- FeAlO4 (I41md): CHGNet 0.3.0 (machine-learned potential) atomic volume 9.7 A^3/atom
- ScBi2Sb (Cmc21): r²SCAN atomic volume 27.7 A^3/atom
- NbSn2Se6 (C2/m), at 2 GPa: HSE06+D3(BJ) calculated energy gap 0.00 eV
- orthorhombic SnMgSe2 (Pmmn, no. 59): r2SCAN+rVV10 mass per unit volume 4.430 g/cm3, average nearest-neighbor distance ⟨dNN⟩ 2.622 Å, unit-cell parameter a 4.324 Å, cell length b 4.373 Å, c-axis length 11.93 Å, average distance from the Sn site to its 5 nearest neighbors 2.997 Å
- rhombohedral Y3Co7Ir2 (R-3m, no. 166): SevenNet-0 (machine-learned potential) ΔHf -0.25 eV/atom
- orthorhombic Sr4Pd8Bi3Sb (Fmm2, no. 42), biaxially strained by +3% in the (010) plane: r²SCAN atomic volume 25.1 A^3/atom
- C8H10N2 (P21/c): rVV10 me* 1.68 m₀
- tetragonal YMn2Co2 (I4/mmm, no. 139), biaxially strained by -0.5% in the (110) plane: GGA-PBEsol (remark: doubtful) average DOS within approximately ±0.4 eV of the Fermi level 0.959 states/eV per atom, max. atomic spin moment ms 2.494 Bohr magnetons, total energy per atom referenced to zero strain 0.617 meV atom⁻¹, direction-averaged in-plane stress σip (positive for tension) -1.157 GPa
- monoclinic CrPdAu6 (C2/m, no. 12): SevenNet-l3i5 (machine-learned potential) B0 139 GPa
- orthorhombic FeRu4CoAl6 (Amm2, no. 38): v2-sregTM (remark: not the ground state) magnetic moment per atom 0.19 μ_B/atom
- InGaAl3Sb5 (Cm), +0.8% biaxial strain in the (001) plane: r²SCAN atomic volume 30.7 A^3/atom
- trigonal La2Au6Zn (P-3m1, no. 164): r²SCAN ΔHf -0.67 eV/atom
- rhombohedral Co2NiCu2 (R-3m, no. 166): r2SCAN-L average DOS within approximately ±0.2 eV of the Fermi level 0.839 states/eV per atom, spin polarisation near the Fermi level -64.72 %, max. atomic spin moment ms 1.705 Bohr magnetons
- L10 NiPt: r2SCAN+rVV10 magnetic moment per atom 0.63 μ_B/atom; vs measured: Ni0.5Pt0.5 (alloy, Fm-3m): saturation moment per atom = 0.22 μB (average moment per atom)
- rhombohedral MgBe2Zn2S5 (R3m, no. 160), R3m-type order, 40% pairs of dissimilar atoms: r²SCAN configurational energy relative to the ordered R3m structure containing 20% unlike pairs -2.843 meV atom⁻¹
- cubic RhCo7 (Fm-3m, no. 225): PET-OMat-S (machine-learned potential) ΔHf 0.04 eV/atom